Calculated properties

## 2H-MoSe2 in P63/mmc, #194
r2SCAN+D4 results
atomic volume: 21.1 A^3/atom

## CSZr2 in R-3m, #166
DFT-r2SCAN results
atomic volume: 15.7 A^3/atom
measured: CSZr2 (P63/mmc): volume 15.12 Å³/atom (diffraction)

## Cs2In2Mg4P3 in I4/mmm, #139
r2SCAN+rVV10 results
atomic volume: 29.6 A^3/atom

## Bi12O20Sn in I23, #197
DFT-r2SCAN results
atomic volume: 16.4 A^3/atom

## SSbSeTl in F-43m, #216
DFT-PBE results
atomic volume: 27.7 A^3/atom

## Ca4Hg3Zn4F18 in P-1
DFT-r2SCAN results
atomic volume: 14.3 A^3/atom

## MnSn3Te4 in Pm-3m, #221
r2SCAN+rVV10 results
atomic volume: 29.9 A^3/atom

## Cl2IIn3 in Cmcm, #63
r2SCAN+rVV10 results
atomic volume: 32.4 A^3/atom

## O2TlY in P63/mmc, #194
DFT-HSE06 results
atomic volume: 16.9 A^3/atom

## PtRuZr4 in I422, #97
DFT (LDA) results
atomic volume: 19.1 A^3/atom

## As2BaNa4Se in I4/mcm, #140
r2SCAN+rVV10 results
atomic volume: 27.1 A^3/atom

## BC2Lu2 in I4/mmm, #139
DFT-PBE results
atomic volume: 13.4 A^3/atom